DFT results

According to GGA-PBEsol, InMnGaF6 (No. 149) (-1.5% (0001) biaxial strain) (remark: without LO-TO splitting) has a maximum zone-center phonon frequency (no LO-TO splitting) of 489 1/cm.
At the HSE level, Cr2Co (No. 227) (-1.5% (111) biaxial strain) shows a min. optical phonon freq. at Γ (imag. as negative) of -244.8 1/cm.
At the HSE level, PtAg2 (No. 139) shows a mean density of states in a window of roughly ±0.2 eV centred on EF of 0.283 states/eV per atom and a ⟨vF⟩ of 11.98 10⁵ m/s.
At the DFT-LDA level, Rb3YCl6 (No. 148) shows a formation energy from the elements of -2.33 eV per atom.
At the r²SCAN0 level, Ga3PAs2 (No. 44) shows a calculated Eg^dir of 2.640 eV.
At the r²SCAN+rVV10 level, VMnIrNi (Pmmm) (remark: doubtful) shows a mean density of states in a window of roughly ±0.2 eV centred on EF of 0.787 states/eV per atom, a ⟨vF⟩ of 3.248 10⁵ m/s, a spin polarisation in the vicinity of the Fermi level of -33.93 % and a maximum spin magnetic moment on a single atom of 3.355 μB.
At the HSE03 level, Ti2WPd3Ge3 (Amm2) shows a mean density of states in a window of roughly ±0.2 eV centred on EF of 0.543 states/eV per atom.
At the SevenNet-l3i5 (machine-learned potential) level, InGa3N3As (No. 156) (remark: without LO-TO splitting) shows a maximum zone-center phonon frequency (no LO-TO splitting) of 519 1/cm.
According to PET-OMAD-S (machine-learned potential), NiAl3 (C2/m) (+1% uniaxial strain along [100]) has a ΔE vs. the undeformed cell of 0.224 meV/atom and a uniaxial normal stress (compression negative) of 0.494 GPa.
According to r²SCAN, B12AsP (No. 160) has a formation energy from the elements of -0.27 eV per atom.
At the HSE level, PbO2 (No. 62) shows a min. optical phonon freq. at Γ (imag. as negative) of 56.41 1/cm.
At the HSE level, AgAlTe2 (I-42d) (+0.8% uniaxial strain along [110]) shows a calculated Eg^dir of 2.041 eV. Experimentally, unstrained AgAlTe2 (I-42d) has a band gap of 2.35 eV.
At the r²SCAN+D3(BJ)+SOC level, Ag3HfF7 (Cm) (remark: doubtful: it includes the strain energy of another functional's geometry) shows a formation energy from the elements of -2.48 eV per atom.
According to MACE-MPA-0 (machine-learned potential), Li2BaCaSbAs (C2/m) has a formation energy from the elements of -0.97 eV per atom.
According to HSE, ZrAg2Au (No. 139) has a mean density of states in a window of roughly ±0.2 eV centred on EF of 0.480 states/eV per atom and a ⟨vF⟩ of 5.016 10⁵ m/s.
According to HSE, NaTaF6 (No. 225) has a calculated Eg^dir of 8.597 eV, a G_Hill of 10.42 GPa, a Young's modulus E in the Hill approximation of 27.32 GPa, a C11 of 59.58 GPa, a C12 of 6.44 GPa and a C44 of 4.90 GPa.
At the vdW-DF3-opt2 level, WCoPt (No. 44) shows a mean density of states in a window of roughly ±0.2 eV centred on EF of 0.782 states/eV per atom and a ⟨vF⟩ of 4.010 10⁵ m/s.
At the PET-MAD-S 1.6 (machine-learned potential) level, Ta5Cu (No. 65) shows a min. optical phonon freq. at Γ (imag. as negative) of 82.63 1/cm.
At the HSE06+D3(BJ) level, HfTi2Te6 (P-31m) shows a C33 of 71.42 GPa, a C44 of 31.44 GPa and a ν_VRH of 0.189.
At the vdW-DF-cx level, BaPt2Zn4 (No. 139) shows a formation energy from the elements of -0.39 eV per atom.
According to SevenNet-0 (machine-learned potential), Mg3Sc4Rh (P4/mmm) (remark: doubtful: it relaxed to a cell whose proportions differ from the given one's by over 8%) has a bulk modulus B of 59 GPa.
At the BEEF-vdW level, ScNb2Si (No. 123) (lattice parameters set to ScNb2Al values) shows a mean density of states in a window of roughly ±0.2 eV centred on EF of 0.887 states/eV per atom.
At the TASK level, ScVO4 (No. 13) (at 12 gigapascals) shows a calculated Eg^dir of 2.741 eV. Experiment gives ScVO4 (I41/amd) at ambient pressure an optical gap of 3.49 eV (77 K, lowest band of the luminescence excitation spectrum).
At the GGA-PBEsol level, Pb2Sn2SeTe3 (No. 160) shows a min. optical phonon freq. at Γ (imag. as negative) of 35.57 1/cm.
According to r²SCAN, In4GaAsSb4 (No. 44) (at 1.5 gigapascals) (remark: without LO-TO splitting) has a maximum zone-center phonon frequency (no LO-TO splitting) of 215 1/cm.
At the HSE level, LuGeNO2 (Imma) shows a calculated Eg^dir of 2.950 eV and a hole effective mass mh* harmonically averaged over directions of 0.704 m_e.
At the r²SCAN+D3(BJ) level, 1T-HfS2 (P-3m1) (+2% uniaxial strain along [1-100]) shows a ΔE vs. the undeformed cell of 3.834 meV/atom and a uniaxial normal stress (compression negative) of 2.857 GPa.
According to r²SCAN, MgGaAlSeS2Te (No. 1) (+1.6% biaxial strain in (001), no Poisson relaxation) has a static εr of 8.3.
At the HISS level, Mg5NiO6 (No. 12) shows a magnetization M of 0.17 μB/atom.
At the DD-r²SCANH+SOC level, BaGaAlTe4 (P4/nbm) shows a calculated electronic band gap of 1.88 eV.
According to AM05, GaSc4N5 (No. 44) (remark: doubtful) has an electron effective mass of 0.93 m_e.
According to GGA-PBEsol, KLiSe (No. 62) has a static εr of 10.3.